First-principles data

[the study of doping limits (r²SCAN, against HSE06's band edges)] Ge (P43212): n-type doping limit below the conduction band minimum = -0.51 eV, p-type pinning level E_pin − E_VBM = -0.33 eV, lesser of the p-type doping limit above EV and the n-type doping limit below EC = -0.51 eV
[HSE06] tetragonal ordered Mg0.25Cd0.25Zn0.5BeTe2 (P-4), carriers: holes: smallest eigenvalue of the HSE06 hole effective mass tensor = 0.49 mₑ, mh* in the heaviest direction (HSE06) = 0.49 mₑ, assured hole density-of-states effective mass (HSE06) = 0.79 mₑ, HSE06 hole complexity factor = 2.0, assured valence-band Fermi surface complexity factor Nv*K* from HSE06 = 2.0, HSE06 minimum direct VB1–VB2 splitting near the VBM = 0.00 eV
[PBEsol] orthorhombic LiCa2Ge3 (Fmmm): crystal density = 3.90 g cm⁻³, density of states at the Fermi level = 0.27 per eV per atom
[RPBE] hexagonal tungsten disilicide(0001) surface (remark: on (0001), nearest to Si): RPBE energy of N2 fragments coadsorbed on neighboring sites = -1.02 eV
[r²SCAN] LaTiSbO6 (P312): shear modulus G = 57 GPa, Young's modulus of elasticity = 150 GPa
[r²SCAN] monoclinic Mo3Co2Si3 (Pm): shear modulus G = 137 GPa, Young's modulus of elasticity = 350 GPa
[r²SCAN] orthorhombic NiCu17Ge2(0 0 1) surface (Pmm2) (remark: on the Ni2Cu2Ge side of (001), next to Cu and Ni): EFS(H2O dissociation, adjacent fragments, r²SCAN) = -1.02 eV
[r²SCAN] trigonal CsLi11Nb12O24 (P-3): mean surface energy of the equilibrium morphology = 0.59 J m-2, percentage area of the main crystallographic form in the equilibrium habit = 76 %, ECS flatness = 5.8, elongation of the Wulff shape = 1, sphericity of the Wulff shape = 0.56, energy of formation for a particle 5 nanometres in size = -2.463 eV per atom
[the study of adsorption in BEEF-vdW (on RPBE's structures)] Ni3InN (P63/mmc), (11-22) surface: σ_BEEF-vdW(ΔE_ads(H)) = 0.09 eV
[r²SCAN] orthorhombic CsLi2I3 (Cmcm): shear modulus G = 7 GPa, Young's modulus of elasticity = 18 GPa
[HSE06] tetragonal thallium indium ditelluride (I4/mcm): computed energy band gap = 1.15 eV; vs experiment: band gap = 0.86 eV (indirect)
[r²SCAN] orthorhombic Mn3Fe3Ga2 (Pmmm): mean atomic volume = 13.1 Å³ per atom
[r²SCANh] trigonal Cu18In9Ga8SbO36 (P-3m1): bandgap calculated with spin–orbit coupling (SOC) = 1.69 eV, crystal density = 6.36 g cm⁻³, ΔE vs. competing phases = 82 meV/atom
[G0W0 from r²SCAN, before the exciton] calcium metasilicate perovskite (I4/mcm): computed QP gap Eg (G₀W₀, no e–h interaction) = 7.25 eV
[r²SCAN] orthorhombic SrPtZn (Pnma): ΔEf = -0.77 eV per atom
[r²SCAN] orthorhombic Be11PtSe12(1 1 0) surface (Fdd2): IP = 5.60 eV
[r²SCAN] cubic Co2Si3P (Pn-3m): shear modulus G = 66.7 GPa, Young's modulus of elasticity = 177 GPa
[r²SCAN0] cubic Ca6ZrO8 (Fm-3m): net magnetization = 0.00 μB per atom
[r²SCAN] orthorhombic Tb3InSe6 (Pnnm): mean atomic volume = 24.5 Å³ per atom
[r²SCAN] orthorhombic ZrPdCuAu (Pmn2_1): net magnetization = 0.00 μB per atom
[r²SCAN] orthorhombic Mn2SnN3(1 0 0) surface (Cmc2_1): surface energy γ = 0.96 J m-2
[PBEsol] monoclinic ordered CsIrPtGe0.5Si0.5As (C2): shear modulus G = 38 GPa, Young's modulus of elasticity = 92 GPa
[r²SCAN] tetragonal Ag6GeO4(SO4) (I4_1/amd): mean atomic volume = 13.9 Å³ per atom; vs experiment: volume = 14.42 Å³/atom (diffraction)
[HSE06] rhombohedral Zn5Al18O32 (R3m): computed energy band gap = 5.50 eV
[PBEsol] orthorhombic HfGeSi (Cmcm): bulk elastic modulus = 131 GPa
[r²SCAN] rhombohedral Mg2Pt13Ag5 (R-3m): net magnetization = 0.00 μB per atom
[r²SCAN] tetragonal Li2CdGeO4 (I-42m): net magnetization = 0.00 μB per atom
[r²SCAN] C15 CuBe2(3 3 1) surface: surface energy γ = 2.56 J m-2
[r²SCAN+rVV10] monoclinic Cu2CdGeTe2Se2 (C2), neutral Cd vacancy, μ_Cd at the Cd-rich limit: E_form = 1.26 eV
[r²SCAN] rhombohedral Y7ScO12(21-31) surface (R-3): surface energy γ = 1.37 J m-2
[r²SCAN] tetragonal Ta4Ni17Te4 (P4mm): bulk elastic modulus = 111 GPa
[r²SCAN] monoclinic ordered Hf2IrPdSnSb0.5As0.5 (Pm): computed energy band gap = 0.00 eV